Simulation summary

ZnHgMgTe3 (Imm2) (sheared by +5.4% between the [010] and [001] axes) was studied in HSE06, where its average distance from each atom to its closest neighbor equals 2.729 Å, its smallest first-neighbour distance of magnesium equals 2.759 Å and its longest Mg bond length in the first coordination shell equals 2.807 Å. AlIn5As4Sb2 (Pmm2) (sheared by +3.6% between the [010] and [100] axes) was studied in r2SCAN, where its E(ε) − E(0) equals 2.278 meV per atom and its shear stress component equals 0.686 GPa. RbHg2AlTe4 (I222) was studied in vdW-DF-cx (remark: doubtful: it includes the strain energy of another functional's geometry), where its formation enthalpy equals -0.44 eV/atom. BaLi2GeSTeSe2 (Cm) was studied in TASK, where its calculated Eg^dir equals 2.061 eV. C54 TiGe2 (Fddd) was studied in r2SCAN, where its lattice constant a equals 5.045 Å, its b equals 8.626 Å, its length of lattice vector c equals 8.732 Å, its theoretical density equals 6.752 g/cm3, its average distance from each atom to its closest neighbor equals 2.616 Å and its smallest first-neighbour distance of germanium equals 2.616 Å. When TiGe2 (Fddd) is measured, a = 8.611, b = 5.031, c = 8.789 Å (powder XRD, on the paper's own axes) and the density is 6.69 g/cm³ (TiSi2 type, X-ray). Within HSE06, MoV3Nb2 (R-3m) (biaxial ε∥ = -1%, (0001) plane) (remark: doubtful: the average over energy may be far from the value at the Fermi level itself, and can even change the other way) is found to have a DOS within ~0.2 eV of EF of 0.350 states/eV per atom. Al6Ni5 (Immm) (biaxial ε∥ = +2%, (001) plane) was studied in PBEsol, where its DOS within ~0.4 eV of EF equals 0.403 states/eV per atom, its E(ε) − E(0) equals 9.219 meV per atom and its mean in-plane stress σ∥ (positive = tensile) equals 5.679 GPa. Within r2SCAN, Ta2Ir5RuGe4 (I4/mmm) (+0.8% biaxial strain in the (001) plane) is found to have a DOS within ~0.4 eV of EF of 0.448 states/eV per atom, an E(ε) − E(0) of 2.652 meV per atom and a mean in-plane stress σ∥ (positive = tensile) of 3.501 GPa.